Calculated properties

1. Hg4SnSe3Te2 (R3m, rhombohedral): PET-OMAD-S (machine-learned potential) formation energy from the elements -0.17 eV/atom
2. AlB2-type HfB2 (P6/mmm): r2SCAN+rVV10 formation energy from the elements -1.10 eV/atom; vs experiment: formation enthalpy = -319.6 kJ/mol (298 K, vapour pressure)
3. titanium monophosphide (Fm-3m, cubic): PBEsol (remark: without LO-TO splitting) highest phonon wavenumber at q = 0 (without LO–TO splitting) 366 cm^-1
4. Na2ZnSiTe4 (I-4, tetragonal): LDA theoretical band-gap energy 1.45 eV
5. lanthanum platinum tin silicide LaPtSn2Si (I4mm, tetragonal): PBEsol formation energy from the elements -0.74 eV/atom
6. cesium gold iodide Cs2AuI (R-3m, rhombohedral): vdW-DF2 (remark: doubtful) hole eff. mass (directional harmonic avg.) 1.534 mₑ
7. Cd3Be3S2Se4 (P3m1, trigonal): vdW-DF3-opt1 formation energy from the elements -0.68 eV/atom
8. Ca-Zn-Pb compound CaZnPb (P63mc, hexagonal), at 0.5 GPa: SevenNet-l3i5 (machine-learned potential) lowest q = 0 optical phonon frequency ν_opt (minus sign if imaginary) 58.91 cm^-1